r2SCAN run on cubic YAuPb (#216) finished: average volume per atom = 26.1 Å3/atom; vs lab value: volume 25.39 Å³/atom (diffraction)
r2SCAN run on orthorhombic CsMgScSe3 (#63) finished: average volume per atom = 29.6 Å3/atom
r²SCAN+rVV10 run on monoclinic Nb2PdTe6 (#12) finished: average volume per atom = 27.3 Å3/atom
r2SCAN run on orthorhombic Y3Rh2Si3 (#63) finished: average volume per atom = 19.1 Å3/atom
r2SCAN run on tetragonal NpRh8 (#139) finished: average volume per atom = 14.7 Å3/atom
r²SCAN+U run on rhombohedral nickel carbonate (NiCO3) (#167) finished: average volume per atom = 9.0 Å3/atom; vs lab value: volume 9.05 Å³/atom (diffraction)
rev-vdW-DF2 run on rhombohedral dicalcium nitride (Ca2N) (#166) finished: average volume per atom = 23.3 Å3/atom; vs lab value: volume 24.02 Å³/atom (298 K, diffraction)
r2SCAN run on rhombohedral Ac3Pt7Cu2 (#166) finished: average volume per atom = 19.5 Å3/atom
r2SCAN run on orthorhombic ScRuB2 (#62) finished: average volume per atom = 11.2 Å3/atom
r²SCAN+rVV10 run on rhombohedral Cd5Te4S (#160) finished: average volume per atom = 32.6 Å3/atom
r2SCAN run on orthorhombic GdSn (#63) finished: average volume per atom = 28.2 Å3/atom
r²SCAN+rVV10 run on hexagonal CsErTe2 (#194) finished: average volume per atom = 38.1 Å3/atom
r²SCAN+rVV10 run on Mg3TeSe2 (Cc) finished: average volume per atom = 28.3 Å3/atom
r2SCAN run on Sc2MgHf (P4/mmm) finished: average volume per atom = 23.4 Å3/atom
r²SCAN+rVV10 run on BiSc5Se4 (Immm) finished: average volume per atom = 21.5 Å3/atom
optB86b-vdW run on PmHCl2 (R3m) finished: average volume per atom = 20.9 Å3/atom
r²SCAN+rVV10 run on tetragonal Mg5TeSe4 (#119) finished: average volume per atom = 27.4 Å3/atom
r²SCAN+U run on Sr2Mo3O8 (P63mc) finished: average volume per atom = 13.5 Å3/atom
r²SCAN+rVV10 run on tetragonal AgCuCdSnSe4 (#82) finished: average volume per atom = 25.8 Å3/atom
r2SCAN run on LaRuGe2 (P21/m) finished: average volume per atom = 20.8 Å3/atom
HSE06 run on orthorhombic Cd2SeS (#33) finished: average volume per atom = 27.2 Å3/atom
PBE0 run on thortveitite (Sc2Si2O7) (C2/m) finished: average volume per atom = 11.5 Å3/atom; vs lab value: volume 11.47 Å³/atom (diffraction)
PBEsol run on tetragonal RuSn2 (#140) finished: average volume per atom = 19.2 Å3/atom; vs lab value: volume 19.37 Å³/atom (diffraction)
r2SCAN run on tetragonal BaSr3Ti4O12 (#123) finished: average volume per atom = 12.1 Å3/atom
r²SCAN+rVV10 run on tetragonal InSn2Br5 (#140) finished: average volume per atom = 30.4 Å3/atom
r2SCAN run on BaMg2(AsO4)2 (R-3) finished: average volume per atom = 13.0 Å3/atom
optB86b-vdW run on hexagonal indium monosulfide (InS) (#194) finished: average volume per atom = 26.6 Å3/atom; vs lab value: InS (Pnnm): volume 23.29 Å³/atom (diffraction)
HSE06 run on ilmenite cadmium titanate (#148) finished: average volume per atom = 11.8 Å3/atom; vs lab value: volume 11.85 Å³/atom (diffraction)
r²SCAN+rVV10 run on orthorhombic SiSeS (#46) finished: average volume per atom = 26.4 Å3/atom
r2SCAN run on rhombohedral KZn4P3 (#166) finished: average volume per atom = 19.9 Å3/atom; vs lab value: volume 20.19 Å³/atom (200 K, diffraction)
r2SCAN run on ZrMnSi (Pnma) finished: average volume per atom = 16.2 Å3/atom
r2SCAN run on cubic Fe7Rh (#229) finished: average volume per atom = 12.2 Å3/atom